Calculated properties

C54 titanium disilicide (Fddd, orthorhombic) by PBE => a 4.803 Å, length of lattice vector b 8.270 Å, length of lattice vector c 8.564 Å, crystal density 4.062 g/cc, mean nearest-neighbor separation 2.542 Å, average distance between Ti and its 10 nearest neighbours 2.682 Å; vs expt.: a = 4.8, b = 8.268, c = 8.552 Å (diffraction, on the paper's own axes), density 3.9 g/cm³ (orthorhombic)